First-principles data

Compound & Symmetry & Case & Method & Remark & Electron band mass [m_0] & observed \\
\hline
LiAlBiNbO6 & Pm & - & PBEsol & doubtful & 1.47 & - \\
SnZnTe$_{2}$ & - & two-dimensional crystal, in-plane ε$_{xx}$ = ε$_{yy}$ = +1.5% & PBE & - & 0.14 & - \\
ordered In$_{0.5}$Ga$_{0.5}$P & No. 31 & - & PBEsol & - & 0.08 & In0.5Ga0.5P (alloy, F-43m): electron mass = 0.092 m_e (film, optically detected cyclotron resonance) \\
ScPb$_{2}$SbO$_{6}$ & No. 44 & ε$_{biax}$ = -0.8% in the (100) plane & PBE & - & 0.36 & - \\
alpha-TeVO4 & P21/c & +3% uniaxial strain along [100] & PBE & doubtful & 2.22 & - \\
monoclinic KO$_{3}$Cl & - & - & LDA & - & 1.68 & - \\
T2-MgAl2C2 & P-3m1 & -2.4% biaxial strain in the (11-20) plane & PBEsol & doubtful: the k-points may have missed a band edge, or a crossing of bands & 0.39 & - \\
BiSi$_{2}$TaO$_{8}$ & No. 119 & - & PBE & - & 1.26 & - \\
YSeH & No. 187 & +1.5% biaxial (0001) strain at constant perpendicular cell length & LDA & - & 0.27 & - \\
Pb2ScVO6 & Amm2 & on the lattice of Pb2ScNbO6 & LDA+U & doubtful & 1.49 & - \\
ordered Ge$_{0.25}$Si$_{0.75}$O$_{2}$ & No. 65 & ε$_{biax}$ = -0.8% in the (001) plane & PBEsol & - & 0.43 & - \\
In$_{2}$GaAlN$_{4}$ & No. 8 & uniaxial [100] strain of +1.5% & AM05 & - & 0.09 & - \\
ordered Ge$_{0.5}$Si$_{2.5}$N$_{4}$ & No. 6 & - & GFN1-xTB (tight binding) & - & 0.88 & - \\
ordered Sn$_{0.5}$Si$_{0.5}$O$_{2}$ & No. 31 & ε$_{biax}$ = -1% in the (001) plane & PBE & - & 0.29 & - \\
ordered In$_{0.5}$Al$_{0.5}$Se & No. 8 & - & GLLB-SC & doubtful & 0.34 & - \\
MgLaScO4 & I4mm & - & SCAN & - & 0.64 & - \\
Hf$_2$SrBaO$_6$ & P4/mmm, tetragonal & +1.5% shear strain between [110] and [001] & r2SCAN & doubtful: the result may have an error that comes from the set-up or the analysis & 0.50 & - \\
Pb3S2Se & I4/mmm & +0.8% biaxial strain in the (001) plane & PBE & - & 0.15 & - \\
InGa5P3As3 & P3m1 & at 4.5 GPa & WC & - & 0.06 & - \\
YSc4GaN6 & Cm & +0.5% biaxial strain in the (100) plane & PBEsol & - & 0.23 & - \\
In$_{5}$Al$_{2}$PAs$_{6}$ & No. 44 & ε$_{biax}$ = -1.5% in the (001) plane & PBE & - & 0.03 & - \\
Cu$_{3}$NbS$_{2}$O$_{2}$ & No. 35 & - & PBEsol & - & 0.43 & - \\
PbZrO$_{3}$ & No. 221 & lattice fixed to that of PbTiO$_{3}$ & r2SCAN & - & 0.26 & - \\
GaAl$_{5}$P$_{3}$As$_{3}$ & No. 156 & - & r2SCAN & - & 0.34 & - \\